When Ta<sub>2</sub>RuH [Immm] is calculated with rev-vdW-DF2, the V/N is 13.0 Å^3/atom.
When TlBaLaSc<sub>2</sub>Se<sub>2</sub>S<sub>4</sub> [Cc] is calculated with r2SCAN meta-GGA, the V/N is 25.8 Å^3/atom.
We ran r2SCAN+rVV10 on In<sub>3</sub>SbTe<sub>2</sub> (IST) [Immm] and found that its V/N is 28.8 Å^3/atom.
We ran r2SCAN+rVV10 on TlGeS [P-3m1] and found that its V/N is 27.4 Å^3/atom.
When LaMgSiN<sub>3</sub> [Cc] is calculated with HSE06 hybrid DFT, the V/N is 13.4 Å^3/atom.
We ran r2SCAN+rVV10 on Rb2Er(SeO3)F3 [R3m] and found that its V/N is 16.4 Å^3/atom.
When ZrO<sub>2</sub> (zirconia) [Pbca] is calculated with r2SCAN meta-GGA, the V/N is 13.3 Å^3/atom. When ZrO2 (P21/c) is measured, the volume is 11.88 Å³/atom (diffraction).
We ran r2SCAN meta-GGA on FeNiB<sub>2</sub> [Pmc2<sub>1</sub>] and found that its V/N is 8.0 Å^3/atom.
We ran r2SCAN meta-GGA on Pt<sub>4</sub>AgIn<sub>5</sub> [P3m1] and found that its V/N is 19.9 Å^3/atom.
We ran PBE0 on calcium metaborate(I) and found that its V/N is 11.1 Å^3/atom. When it is measured, the volume is 10.98 Å³/atom (diffraction).
We ran r2SCAN+rVV10 on Rb<sub>2</sub>TiAs<sub>2</sub> [Ibam] and found that its V/N is 33.5 Å^3/atom.
When (SF3)(BF4) [P212121] is calculated with r2SCAN+rVV10, the V/N is 14.5 Å^3/atom. In the lab, (SF3)(BF4) (Pnma) shows a volume of 13.77 Å³/atom (diffraction).